{"compound": "Al2BeCSi", "space_group": "P3m1", "system": "external pressure of 3 GPa", "method": "r²SCAN", "crystallographic density D_x [g/cm^3]": 2.417, "average nearest-neighbor distance [Å]": 2.006, "mean distance between the beryllium site and the 9 closest atoms [Å]": 2.684}
{"compound": "In2NP", "space_group": "P-6m2", "method": "PBE+D3(BJ)", "E_f [eV/atom]": 0.73}
{"compound": "NbBiCs4Br12", "space_group": "R-3m", "method": "PET-OMat-S (machine-learned potential)", "B_0 [GPa]": 4}
{"compound": "MnP-type NiGe", "method": "PBE+rVV10L", "average DOS within approximately ±0.2 eV of the Fermi level [states/eV per atom]": 0.292}
{"compound": "CuNiMn2Sb2", "space_group": "R3m", "system": "under uniaxial strain of -0.8% in the [0001] direction", "method": "GGA-PBE", "average DOS within approximately ±0.2 eV of the Fermi level [states/eV per atom]": 0.346, "DOS spin polarization near E_F [%]": 3.85, "maximum site-projected spin moment [μ_B]": 3.974}
{"compound": "InBPAs", "space_group": "R3m", "system": "keeping the GaBPAs lattice", "method": "LDA", "average DOS within approximately ±0.2 eV of the Fermi level [states/eV per atom]": 0.215, "average Fermi velocity [10⁵ m/s]": 4.223}
{"compound": "rock-salt InN", "space_group": "Fm-3m", "method": "LDA", "average DOS within approximately ±0.2 eV of the Fermi level [states/eV per atom]": 0.018, "arithmetic mean of the Voigt and Reuss shear moduli [GPa]": 109.8, "E_VRH [GPa]": 276.0, "Hill-averaged Poisson ratio": 0.257, "longitudinal wave velocity of the polycrystalline aggregate [km s⁻¹]": 6.239, "polycrystalline transverse sound velocity [km s⁻¹]": 3.568}
{"compound": "BaGe6N8", "space_group": "Imm2", "method": "r²SCAN", "crystallographic density D_x [g/cm^3]": 5.469, "average nearest-neighbor distance [Å]": 1.893, "unit-cell parameter a [Å]": 8.328, "length of lattice vector b [Å]": 9.778, "unit cell dimension c [Å]": 5.110, "mean distance between the barium site and the 2 closest atoms [Å]": 2.817}
{"compound": "Sn2Ge2SeTe3", "system": "2D form", "method": "rev-vdW-DF2", "remark": "doubtful", "electron affinity [eV]": 3.78}
{"compound": "NiFe5", "space_group": "R-3m", "system": "biaxial ε_∥ = +1.6%, (11-20) plane", "method": "MEAM (force field)", "strain energy [meV per atom]": 2.357, "average in-plane stress (tensile positive) [GPa]": 1.466}
{"compound": "Sn2NaAs2", "space_group": "R-3m", "method": "r²SCAN", "calculated energy gap [eV]": 0.00, "measured": "band gap 0 eV (metallic, no gap)"}
{"compound": "Ge2OF2", "space_group": "C2/m", "system": "-1% biaxial strain in the (001) plane", "method": "HSE06@PBE", "calculated energy gap [eV]": 4.00}